DFT results

Task: estimate the SOGGA result for Pb2Sn4BeCdTe8 in Fmmm.
Answer: atomic volume 29.0 Å³ per atom

Task: estimate the HSE06 result for Ti2Ru7 in Fmmm.
Answer: atomic volume 14.3 Å³ per atom

Q: What does r2SCAN give for TiCo2NiSi5 in P3m1 (uniaxially strained by +1.6% along [11-20])?
A: The atomic volume is 13.3 Å³ per atom.

Q: What does MACE-MPA-0 (machine-learned potential) give for V9MoW in Cm (under 1.5 GPa pressure)?
A: The atomic volume is 13.8 Å³ per atom.

Task: estimate the LDA result for CS2 in P4_2/mnm.
Answer: atomic volume 23.0 Å³ per atom

Q: What does PET-MAD-S 1.6 (machine-learned potential) give for MgHF in Pmn2_1?
A: The atomic volume is 10.6 Å³ per atom.

Q: What does r2SCAN give for Pb4SnSe5 in R-3m (under 4.5 GPa pressure)?
A: The atomic volume is 27.0 Å³ per atom.

Q: What does MEAM (force field) give for CoPd5 in R32 (-3% (0001) biaxial strain)?
A: The atomic volume is 13.5 Å³ per atom.

Task: estimate the r2SCAN result for SrIrNi in Imma.
Answer: atomic volume 17.8 Å³ per atom

Q: What does r2SCAN give for Hf4B2GeZn in P-6m2?
A: The atomic volume is 17.1 Å³ per atom.

Q: What does PBEsol give for InGa6N4As3 in R3m (+0.5% (0001) biaxial strain)?
A: The atomic volume is 16.5 Å³ per atom.

Task: estimate the r2SCAN result for Ag2SbGaTe4 in Aem2.
Answer: atomic volume 34.0 Å³ per atom

Q: What does SG4 give for CuHg2AlSe4 in Cm (uniaxially strained by +2% along [001])?
A: The atomic volume is 24.9 Å³ per atom.

Q: What does OFR2 give for stannite Cu2ZnGeSe4 (-1% (100) biaxial strain)?
A: The atomic volume is 21.3 Å³ per atom.
Experiment gives unstrained Cu2ZnGeSe4 (I-42m) a volume of 21.73 Å³/atom (diffraction).

Q: What does LDA give for GaBiS2 in R-3m?
A: The atomic volume is 22.4 Å³ per atom.

Task: estimate the SevenNet-l3i5 (machine-learned potential) result for ScIr2Co in P4/mmm.
Answer: atomic volume 14.8 Å³ per atom

Q: What does PET-OMAD-S (machine-learned potential) give for HfSi2O6 in C222 (under 5 GPa pressure)?
A: The atomic volume is 16.1 Å³ per atom.

Q: What does r2SCAN give for CaBe2Ge2-type YIr2Si2 (uniaxially strained by +1.2% along [001])?
A: The atomic volume is 16.7 Å³ per atom.
As measured, unstrained YIr2Si2 (P4/nmm) has a volume of 16.12 Å³/atom (293 K, diffraction).

Task: estimate the PET-OMAD-S (machine-learned potential) result for Hf2V7C6 in P1.
Answer: atomic volume 10.9 Å³ per atom

Task: estimate the PBEsol result for Ta4CoCu3Al4 in Amm2 (under 20 GPa pressure).
Answer: atomic volume 12.9 Å³ per atom

Q: What does GFN1-xTB (tight binding) give for Ti3VN4 in Cmmm?
A: The atomic volume is 8.5 Å³ per atom.

Task: estimate the PBEsol result for Ta2Ru4CoNi in P4/mmm (-1% uniaxial strain along [001]).
Answer: atomic volume 13.5 Å³ per atom

Q: What does r²SCAN+rVV10 give for Ge4SiC5 in R3m (at 2 GPa)?
A: The atomic volume is 12.3 Å³ per atom.

Q: What does PET-OMat-S (machine-learned potential) give for TiCoGe in P-62m?
A: The atomic volume is 13.8 Å³ per atom.